Calculated properties

Experimentally, FeTe2 (Pnnm) has a = 5.26 Å (ε, oP6, on the paper's own axes) and a density of 8.094 g/cm³ (300 K). Within DFT-PBE, orthorhombic iron ditelluride is found to have a lattice parameter a of 5.259 angstrom, a b lattice parameter of 6.257 angstrom, a cell length c of 3.894 angstrom, a mass per unit volume of 8.061 g/cm3, a ⟨d_NN⟩ of 2.558 angstrom and a shortest Te–neighbor distance in the first coordination shell of 2.558 angstrom. In the lab, InGaP2 (alloy, F-43m) shows a band gap of 1.9 eV (295 K). CuAu-ordered InGaP2 (space group P-4m2, #115) was studied in DFT (LDA), where its calculated min. direct gap equals 0.930 eV. greenockite (cadmium sulfide) ((0001) plane strained biaxially by +3%, remaining dimensions unchanged) was studied in DFT-PBE, where its ⟨d_NN⟩ equals 2.610 angstrom, its shortest Cd–neighbor distance in the first coordination shell equals 2.610 angstrom and its d_max from Cd to its first coordination shell equals 2.623 angstrom. Experiment gives GaP (zincblende, F-43m) a static permittivity of 11 (300 K). Within DFT-PBE, wurtzite gallium phosphide (space group P63mc, #186) (remark: doubtful) is found to have an ε(0) of 12.5. Within PBE+D3(BJ), Pt3TeSe5 (space group Cm, #8) (ε_biax = +0.8% in the (010) plane) is found to have an average DOS within approximately ±0.2 eV of the Fermi level of 0.285 states/eV per atom, a strain energy per atom of 1.090 meV/atom and a mean in-plane normal stress in the tension-positive convention of 1.070 GPa. Within MACE-MPA-0 (machine-learned potential), HgCd2S3 (space group P63mc, #186) is found to have a formation enthalpy of -0.47 eV atom⁻¹. Within DFT-PBEsol, Mg10ZnPb (space group P-62m) (+0.75% biaxial strain in the (0001) plane) is found to have an ε_zz (z normal to the (0001) plane) of -0.657 %. Within DFT-r2SCAN, Ga5P4As (space group I-4) is found to have a minimum optical phonon frequency ω_min at the Γ point (imaginary modes negative) of 110.6 cm⁻¹. Within BLYP, Ni2AuSb (space group Fm-3m, #225) is found to have a calculated band gap of 0.00 eV. Within PBE+U, Ni2In3V3O14 (space group P31m, #157) is found to have a cell volume per atom of 14.7 Å3/atom. Within DFT-PBEsol, ilmenite TiFeO3 (space group R-3, #148) ([1-100]–[0001] shear strain: +4.5%) is found to have a magnetic moment of 0.80 Bohr magnetons per atom. Within rigid-ion Morse (force field), CaMnSnO4 (space group Imma, #74) (uniaxially strained by +1% along [100]) is found to have a strain energy per atom of 0.701 meV/atom and an applied uniaxial stress (σ > 0 for tension) of 1.637 GPa. Measurements on Ag (Fm-3m) find a shear modulus of 28 GPa (approximate) and a Young's modulus of 82.7 GPa (293 K, isotropic aggregate). 4H-Ag (space group P63/mmc) was studied in DFT-PBEsol, where its average DOS within approximately ±0.2 eV of the Fermi level equals 0.273 states/eV per atom, its average Fermi velocity equals 13.53 10⁵ m/s, its modulus of rigidity (Hill average) equals 34.29 GPa, its Young's modulus (Voigt–Reuss–Hill average) equals 93.75 GPa, its elastic modulus C11 equals 162.3 GPa and its elastic modulus C12 equals 102.9 GPa. Cd2HgZnS4 (space group P3m1) (-1% uniaxial strain along [11-20]) was studied in DFT-PBEsol, where its calculated band gap equals 0.55 eV. Within SevenNet-l3i5 (machine-learned potential), Hg5Se2Te3 (space group R3m, #160) (remark: without LO-TO splitting) is found to have a highest phonon wavenumber at q = 0 (without LO–TO splitting) of 150 cm⁻¹. Ag3Ni3Sn2 (space group P-4m2, #115) was studied in MACE-MPA-0 (machine-learned potential), where its modulus of rigidity (Hill average) equals 24.52 GPa, its Young's modulus (Voigt–Reuss–Hill average) equals 68.50 GPa, its Hill-averaged Poisson ratio equals 0.397, its polycrystalline longitudinal elastic wave velocity v_l equals 3.861 km s⁻¹, its transverse acoustic velocity v_T in polycrystalline form equals 1.596 km s⁻¹ and its Θ_D (elastic) equals 213.8 K. Within PBE+D3, RbKBrI (space group P4/mmm, #123) (ε_biax = +1.2% in the (001) plane) is found to have an electron effective mass m* of 0.37 m₀. Pb2HfTiO6 (space group Pmm2, #25) (ε_biax = +0.8% in the (001) plane) was studied in r2SCANh (remark: doubtful: the step to a band edge, which was taken from another method's bands, may not hold here), where its calculated band gap equals 3.49 eV. When TlBiS2 (R-3m) is measured, the band gap is 0.4 eV. Within WC, thallium bismuth sulfide (space group R-3m, #166) (remark: doubtful: the gap is so narrow that the bands may be crossed or inverted) is found to have a calculated band gap of 0.07 eV. Experimentally, unstrained LaScO3 (Pnma) has a band gap of 6.0 eV (onset of optical conductivity). Within SCAN, LaScO3 (space group P3m1) (on the lattice of LaLuO3) is found to have a calculated min. direct gap of 3.049 eV. In experiments on SnTe (Fm-3m), the bulk modulus is 43.5 GPa (cubic, 300 K). Within DFT (LDA), rock-salt tin telluride (space group Fm-3m, #225) is found to have a bulk modulus of 49 GPa. lithium nitride (space group P6/mmm, #191) (ε_biax = -3% in the (10-10) plane) was studied in PET-MAD-S 1.6 (machine-learned potential), where its strain energy per atom equals 8.190 meV/atom and its mean in-plane normal stress in the tension-positive convention equals -4.258 GPa. Sn4C9Si3 (space group P3m1, #156) (8 GPa) was studied in rVV10, where its average DOS within approximately ±0.4 eV of the Fermi level equals 0.166 states/eV per atom. Ga2ScBN4 (space group Pm, #6) was studied in DFT-PBEsol (remark: doubtful), where its hole effective mass (harmonic mean over directions) equals 3.167 m₀. A two-dimensional structure of NaSbSeTe (+1.2% uniaxial strain along the shortest lattice vector) was studied in rev-vdW-DF2, where its ionization energy equals 5.07 eV. Experiment gives WO3 (P6/mmm) a volume of 14.99 Å³/atom (diffraction). Within r2SCAN+rVV10, hexagonal WO3 (space group P6/mmm) is found to have a cell volume per atom of 15.0 Å3/atom. Ir3Pb (space group Pm-3m, #221) was studied in rev-vdW-DF2, where its average DOS within approximately ±0.2 eV of the Fermi level equals 1.462 states/eV per atom. Within DFT-PBE, YSc2N3 (space group P-3m1, #164) (remark: doubtful: the k-mesh, or the interpolation on it, may be too coarse; without LO-TO splitting) is found to have a highest phonon wavenumber at q = 0 (without LO–TO splitting) of 600 cm⁻¹. Mg2SnSiN4 (space group I-4, #82) (ε_biax = -0.75% in the (100) plane) was studied in PET-OMat-S (machine-learned potential), where its strain energy per atom equals 1.025 meV/atom and its mean in-plane normal stress in the tension-positive convention equals -1.701 GPa. Within DFT (LDA), a two-dimensional structure of tungsten disulfide (under an in-plane biaxial strain of +3%) is found to have a minimum optical phonon frequency ω_min at the Γ point (imaginary modes negative) of 291.5 cm⁻¹. IrCo2 (space group P-3m1, #164) (uniaxially strained by -2.4% along [0001]) was studied in DFT-r2SCAN (remark: not the ground state), where its calculated band gap equals 0.00 eV. K2FeS2O6 (space group C2/m, #12) was studied in DFT-r2SCAN, where its magnetic moment equals 0.00 Bohr magnetons per atom.